DFT results

We ran HSE06 on LaScO3 (lanthanum scandate) [P63/mmc] (uniaxial strain ∥ [0001]: +3%) and found that its calculated smallest direct gap is 4.948 eV. In the lab, unstrained LaScO3 (Pnma) shows a band gap of 6.0 eV (onset of optical conductivity).
We ran r2SCAN on Ga1 In1 P2 [P3m1] (uniaxial strain ∥ [0001]: +1%) and found that its calculated smallest direct gap is 0.996 eV. Measurements on unstrained Ga0.5In0.5P (alloy, F-43m) find a band gap of 1.85 eV (direct).
We ran HSE06@PBE on Br1 Cl2 Cs1 Sn1 [P4/mmm] ((001) in-plane biaxial strain of +3%) and found that its calculated smallest direct gap is 1.451 eV. Experiment gives unstrained Br1 Cl2 Cs1 Sn1 (alloy, Pm-3m) a band gap of 2.42 eV (diffuse reflectance).
We ran HSE06 on Ge6 Si5 Sn1 [Pm] (sheared by +3.6% between the [010] and [100] axes) and found that its calculated smallest direct gap is 0.868 eV.